DFT results

| Formula | Space group | System | Method | Remark | Cell volume per atom [Å3/atom] | measured |
|---|---|---|---|---|---|---|
| MgZnSe2 | P3m1 | - | SevenNet-0 (machine-learned potential) | - | 25 | - |
| Heusler LiAg2In | - | - | PBEsol | - | 17 | volume 17.72 Å³/atom (diffraction) |
| CoNiGeSi | Pmm2 | -2.4% biaxial strain in the (010) plane | AM05 | - | 11 | - |
| α-NiS | P63/mmc | started as P-3m1 | r2SCAN | - | 13 | volume 13.71 Å³/atom (300 K, diffraction) |
| SnGeSi2O8 | P1 | -0.8% uniaxial strain along [001] | PET-OMat-S (machine-learned potential) | - | 18 | - |
| ZnSnO2 | I4mm | - | PBEsol+D3(BJ) | - | 16 | - |
| Ba3Nb2SnO9 | P4/mmm | - | PBEsol | - | 14 | - |
| Y2SiWO8 | I-4 | +0.5% uniaxial strain along [001] | PET-OMat-S (machine-learned potential) | - | 12 | - |
| Ni3Pd3In2 | R3m | at 3 GPa | r2SCAN | - | 14 | - |
| GeSi3O8 | Cmmm | - | PBEsol | - | 8 | - |
| CoNi4Si10 | C2/m | +1% biaxial strain in the (001) plane | PBEsol | - | 13 | - |
| Eu4IrCd | F-43m | - | PBE+U | - | 33 | - |
| tungsten mononitride | P63/mmc | - | PET-MAD-S 1.6 (machine-learned potential) | - | 10 | WN (P-6m2): volume 10.23 Å³/atom (diffraction) |
| W4HfSi7 | Amm2 | at 4 GPa | PET-MAD-S 1.6 (machine-learned potential) | - | 14 | - |
| Tb3Co8Sn4 | P63mc | - | PBE | - | 17 | - |
| TiZr2TaSi4 | Pmm2 | +1.6% uniaxial strain along [010] | PBE | - | 17 | - |
| CrGa4 | C2/m | +1% biaxial strain in the (001) plane | PBE | - | 16 | - |
| Pb3SnSe4 | P4/mmm | - | PET-OMAD-S (machine-learned potential) | - | 28 | - |
| Ag4Cu3Al | Pmm2 | +3% biaxial strain in the (100) plane | r2SCAN | - | 15 | - |
| SiGe | Pmma | +3.6% uniaxial strain along [001] | Tersoff (force field) | - | 22 | - |
| Cu2STe | Cm | - | MACE-MPA-0 (machine-learned potential) | doubtful | 21 | - |
| LaNi2Sn2 | I4/mmm | at 8 GPa | PBEsol | - | 19 | - |
| β-lithium gallate | - | - | r2SCAN | - | 11 | volume 10.75 Å³/atom (diffraction) |
| SrZrO2S | P4/mmm | - | MACE-MPA-0 (machine-learned potential) | - | 18 | - |
| K2TaNbO6 | P4mm | - | SevenNet-l3i5+D3(BJ) (machine-learned potential) | - | 13 | - |
| Ag2PdPbO4 | I-4m2 | at 3 GPa | PBEsol | - | 13 | - |
| vacancy-ordered double perovskite cesium hexachlorostannate | - | - | PBEsol | - | 31 | volume 30.97 Å³/atom (diffraction) |
| Ca5As3H | P63/mcm | +1% biaxial strain in the (0001) plane | PBEsol | - | 22 | - |
| Hf3SiO8 | Immm | - | LAK | - | 11 | - |
| D03 Ni3Sn | - | - | PBEsol | - | 12 | volume 13.37 Å³/atom (diffraction) |
| Ge2Sb2Se2Te3 | Cm | +1.5% biaxial strain in the (100) plane | SevenNet-l3i5 (machine-learned potential) | - | 31 | - |
| CaNbO2S | P4/mmm | - | MACE-MPA-0 (machine-learned potential) | - | 16 | - |